Calculated properties

Task: estimate the PBEsol result for TiSiO4 (P2, #3) (-3.6% [010] uniaxial strain).
Answer: volume 16 A^3/atom

Q: What does CHGNet 0.3.0 (machine-learned potential) give for InGaSc2N4 (R3m, #160) ((0001) in-plane biaxial strain of +1.5%)?
A: The volume is 14 A^3/atom.

Q: What does GFN1-xTB (tight binding) give for InGaAlP3 (P3m1) (-1% biaxial strain in the (0001) plane)?
A: The volume is 23 A^3/atom.

Task: estimate the optB88-vdW result for InGaSeTe (P-3m1, #164).
Answer: volume 32 A^3/atom

Q: What does PBE give for Zr2Rh2BiSb (R3m) (+1.5% uniaxial strain along [0001])?
A: The volume is 22 A^3/atom.

Task: estimate the PBEsol result for ordered KCl0.5Br0.5 (R-3m, #166) ((0001) in-plane biaxial strain of -3%).
Answer: volume 31 A^3/atom

Task: estimate the MACE-MPA-0 (machine-learned potential) result for Fe3CoB2 (Fmm2, #42) (+0.8% [010] uniaxial strain).
Answer: volume 9 A^3/atom

Q: What does revPBE give for B1 HfN?
A: The volume is 12 A^3/atom.
Experiment gives it a volume of 11.53 Å³/atom (diffraction).

Q: What does PBE+D3(BJ) give for Cd2Au (I4/mcm, #140)?
A: The volume is 21 A^3/atom.

Task: estimate the LDA result for Ba2ZrTiO6 (P4mm) (+2% uniaxial strain along [100]).
Answer: volume 13 A^3/atom

Task: estimate the PW91 result for NaNbO2 (R-3m, #166).
Answer: volume 11 A^3/atom
Experiment gives NaNbO2 (P63/mmc) a volume of 11.01 Å³/atom (diffraction).

Q: What does PBE+D3(BJ) give for MgSn5O6 (P4mm)?
A: The volume is 17 A^3/atom.